{"formula": "SnGeS4", "sg": "P-3m1", "xc": "HSE06@PBE", "calculated band gap Eg [eV]": 1.4}
{"formula": "simple cubic Si", "case": "under 10 GPa", "observed": "Si (cubic, Fd-3m) at ambient pressure: bulk modulus 100 GPa", "xc": "DFT (PBE)", "bulk modulus B [GPa]": 143}
{"formula": "Pb2FeNbO6", "sg": "P4/mmm, tetragonal", "case": "biaxially strained by +0.8% in the (001) plane", "xc": "MACE-MPA-0 (machine-learned potential)", "E(ε) − E(0) [meV atom⁻¹]": 1.510, "direction-averaged in-plane stress σip (positive for tension) [GPa]": 2.229}
{"formula": "YFe4Al8", "sg": "I4/mmm", "case": "+1.6% biaxial strain in the (001) plane", "xc": "DFT (PBEsol)", "cell volume per atom [Å3/atom]": 15}
{"formula": "MnBi2Te4", "case": "2D sheet", "xc": "hybrid DFT (HSE06)", "ionization potential (IP) [eV]": 5.2}
{"formula": "Li2BiAsF12", "sg": "P-1", "xc": "DFT (PBE)", "remark": "doubtful", "cell volume per atom [Å3/atom]": 14}
{"formula": "ordered W0.5Mo0.5Se2", "sg": "P-6m2, hexagonal", "case": "(0001)-plane biaxial strain: +1.6%, cell clamped out of plane", "xc": "GFN1-xTB (tight binding)", "hole effective mass mh* harmonically averaged over directions [m₀]": 0.633, "E(ε) − E(0) [meV atom⁻¹]": 5.486, "direction-averaged in-plane stress σip (positive for tension) [GPa]": 2.729}
{"formula": "Ru7Co", "sg": "Pmmm, orthorhombic", "case": "biaxially strained by +2.4% in the (001) plane", "xc": "SevenNet-l3i5 (machine-learned potential)", "E(ε) − E(0) [meV atom⁻¹]": 21.22, "direction-averaged in-plane stress σip (positive for tension) [GPa]": 10.20}
{"formula": "Ge2BiSbTe5", "sg": "P1, triclinic", "case": "56% unlike-species pairs, P1 ordering", "xc": "PET-OMat-S (machine-learned potential)", "arithmetic mean of the Voigt and Reuss shear moduli [GPa]": 12.92, "Young's modulus (Voigt–Reuss–Hill average) [GPa]": 31.46, "highest Gamma-point phonon wavenumber of the calculated cell [cm⁻¹]": 164.3, "energy difference ΔE with respect to the Cm ordered configuration [meV atom⁻¹]": -2.806}
{"formula": "CoNi3Si2", "sg": "P21/m, monoclinic", "xc": "DFT (LDA)", "cell volume per atom [Å3/atom]": 10}
{"formula": "Hf3Zr2C4N", "sg": "Cm, monoclinic", "case": "biaxially strained by -2% in the (100) plane", "xc": "DFT (PBE)", "density of states within about 0.2 eV of the Fermi energy [states/eV per atom]": 0.157}
{"formula": "trigonal Te", "case": "under 3 GPa", "xc": "PET-OMat-S+D3(BJ) (machine-learned potential)", "min. optical phonon freq. at Γ (imag. as negative) [cm⁻¹]": 69.61}
{"formula": "WMoS2Se2", "sg": "P3m1, trigonal", "case": "uniaxial strain ∥ [11-20]: +2%", "xc": "GFN1-xTB (tight binding)", "cell volume per atom [Å3/atom]": 18}
{"formula": "L12 VRh3", "xc": "SevenNet-0 (machine-learned potential)", "min. optical phonon freq. at Γ (imag. as negative) [cm⁻¹]": 103.0}
{"formula": "LaHfNO2", "sg": "Pmma, orthorhombic", "xc": "DFT (PBEsol)", "CBM effective mass [m₀]": 0.54}
{"formula": "ZrMo2O8", "case": "2D sheet, uniaxial strain of +0.8% in the sheet plane, transverse to the shortest primitive vector", "xc": "DFT (PBEsol)", "calculated minimum direct band gap [eV]": 3.366}
{"formula": "Sn5Ge", "sg": "Cm, monoclinic", "case": "biaxially strained by +1.2% in the (010) plane", "xc": "DFT (PBEsol)", "cell length a [Å]": 23.76, "unit-cell parameter b [Å]": 4.592, "unit cell dimension c [Å]": 7.786, "crystallographic density Dx [g cm⁻³]": 5.549, "mean nearest-neighbour distance [Å]": 2.739, "shortest center-to-vertex distance in the Ge coordination polyhedron [Å]": 2.673}
{"formula": "alpha-MoSi2", "observed": "shear modulus 166.5 GPa (tetragonal, sample density 6.041 g/cm3, about 97% dense), Young's modulus 407 GPa (ceramic, sintered), Poisson's ratio 0.165 (tetragonal)", "xc": "DFT (r2SCAN)", "density of states within about 0.2 eV of the Fermi energy [states/eV per atom]": 0.070, "arithmetic mean of the Voigt and Reuss shear moduli [GPa]": 195.8, "Young's modulus (Voigt–Reuss–Hill average) [GPa]": 452.6, "ΔE (vs. P6222 phase) [meV atom⁻¹]": -30.65, "Poisson's ratio (Hill)": 0.156, "longitudinal sound velocity vl (polycrystalline) [km s⁻¹]": 8.736}
{"formula": "MoSTe", "sg": "R3m", "case": "+1.5% biaxial strain in the (0001) plane", "xc": "DFT (LDA)", "cell volume per atom [Å3/atom]": 21}
{"formula": "Sr3TiMoO7", "sg": "I4mm, tetragonal", "xc": "DFT (PBE)", "formation energy [eV per atom]": -2.8}
{"formula": "fluorite-type CoSi2", "sg": "Fm-3m, cubic", "case": "biaxially strained by -0.8% in the (001) plane", "observed": "unstrained CoSi2 (Fm-3m): volume 12.87 Å³/atom (diffraction)", "xc": "rev-vdW-DF2", "cell volume per atom [Å3/atom]": 13}
{"formula": "Mg5ZnSe6", "sg": "R3, rhombohedral", "xc": "HSE06@PBE", "calculated minimum direct band gap [eV]": 3.185}
{"formula": "w-BN", "sg": "P63mc, hexagonal", "case": "(10-10)-plane biaxial strain: +2%, cell clamped out of plane", "observed": "unstrained BN (hexagonal, P63/mmc): band gap 6.4 eV (approximate)", "xc": "hybrid DFT (HSE06)", "calculated band gap Eg [eV]": 6.6}
{"formula": "TiMoCN", "sg": "R3m, rhombohedral", "xc": "DFT (PBE)", "cell length a [Å]": 3.039, "unit cell dimension c [Å]": 15.09, "crystallographic density Dx [g cm⁻³]": 7.008, "mean nearest-neighbour distance [Å]": 2.127}